DFT results

Hg3ZnTe4 (I-42m) by GAM -> lowest optical phonon at the zone centre (negative if imaginary) 21.52 cm⁻¹
ScTi (P-3m1), 4 + 4 superlattice by GGA-PBEsol -> magnetic moment 0.1 μB per atom
Li2SnF6 (P-31m) by r²SCAN -> volume 11 Å³ per atom
In3GaSe2S2 (R3m), +2% biaxial strain in (0001), no Poisson relaxation by rVV10 (remark: without LO-TO splitting) -> highest zone-center phonon 256 cm⁻¹
β-Mg2V2O7, under biaxial strain of -2% in the (010) plane by r²SCAN -> static dielectric constant 11; vs expt.: unstrained Mg2V2O7 (P-1): static permittivity = 10.5 (polycrystal, microwave dielectric measurement)
Y2TiInN (P4/mmm) by r²SCAN -> density of states within about 0.2 eV of the Fermi level 0.369 states/eV per atom, spin polarisation near the Fermi level 9.41 %, largest spin moment on one atom 0.957 μB, Drude plasma energy (mean over directions) 1.913 eV, Drude plasma energy (in the basal plane) 1.733 eV, Drude plasma energy (along c) 2.231 eV
CsK2AsO4 (I-42m) by GGA-PBEsol -> elastic constant C33 36.02 GPa, elastic constant C44 10.05 GPa, Poisson's ratio (Hill average) 0.366, longitudinal speed of sound in a polycrystal 3.608 km/s, transverse speed of sound in a polycrystal 1.657 km/s, elastic Debye temperature 205.1 K
AuIn3As2Te2 (P-4m2), 2 GPa by GGA-PBEsol -> lowest optical phonon at the zone centre (negative if imaginary) 14.07 cm⁻¹
cubic K2LiAlH6, 3 GPa by DFT-LDA -> volume 10 Å³ per atom
AlLaZnIn2 (I4mm) by r²SCAN -> resistivity times mean free path, ρλ (along c) 60.30 10⁻¹⁶ Ω m²
Bi3AlTe6 (R3m) by HSE06+D3(BJ) -> calculated smallest direct gap 1.072 eV
MgZn5S4Te2 (Cm) by HSE -> lowest optical phonon at the zone centre (negative if imaginary) 46.60 cm⁻¹
3R-WS2 (R3m), +2.4% uniaxial strain along [1-100] by GFN1-xTB (tight binding) (remark: doubtful: it relaxed to a cell whose proportions differ from the given one's by over 8%) -> energy relative to the unstrained cell 5.650 meV/atom, uniaxial stress, positive in tension 4.348 GPa
Ti3GeO8 (Pmmm) by WC -> calculated band gap 1.4 eV
MgCdZn2TeS3 (Cm) by GW (G0W0@r2SCAN) -> calculated band gap 2.5 eV
HfV5Sn2 (P-4m2) by GGA-PBEsol (remark: without LO-TO splitting) -> highest zone-center phonon 293 cm⁻¹
HfPt2 (I4/mmm) by PET-OMat-S (machine-learned potential) -> elastic constant C44 68.75 GPa, Poisson's ratio (Hill average) 0.361
CdSnAsSb (R3m), under uniaxial strain of +3% in the [0001] direction by PBEsol+D3(BJ) -> density of states within about 0.2 eV of the Fermi level 0.094 states/eV per atom, energy relative to the unstrained cell 5.344 meV/atom, uniaxial stress, positive in tension 1.977 GPa
Ti3Zn2Si (P4/mmm) by GGA-PBEsol -> density of states within about 0.2 eV of the Fermi level 0.912 states/eV per atom, Drude plasma energy (mean over directions) 4.310 eV, Drude plasma energy (in the basal plane) 4.965 eV, Drude plasma energy (along c) 2.538 eV, resistivity times mean free path, ρλ (mean over directions) 9.800 10⁻¹⁶ Ω m², resistivity times mean free path, ρλ (in the basal plane) 7.320 10⁻¹⁶ Ω m²
Al5P4Sb (I-4) by GGA-PBEsol -> transverse speed of sound in a polycrystal 3.798 km/s, elastic Debye temperature 449.9 K
Sc2AlN3 (I4/mmm), under uniaxial strain of +0.75% in the [001] direction by GAM -> lowest optical phonon at the zone centre (negative if imaginary) -62.85 cm⁻¹
KP3 (I4/mcm) by MACE-MPA-0 (machine-learned potential) -> volume 30 Å³ per atom
GdCo3B2 (P6/mmm) by WC -> magnetic moment 1.2 μB per atom; vs expt.: saturation moment per atom = 1.15 μB
BaCdO2 (P3121) by r2SCAN+rVV10 -> volume 19 Å³ per atom; vs expt.: BaCdO2 (Pnma): volume = 16.86 Å³/atom (diffraction)